1T-tin(IV) sulfide
functional: r2SCAN+rVV10
atomic volume: 23.1 Å3/atom

alpha-Sn (Fd-3m)
functional: LDA
atomic volume: 34.0 Å3/atom
observed: volume = 34.19 Å³/atom (diffraction)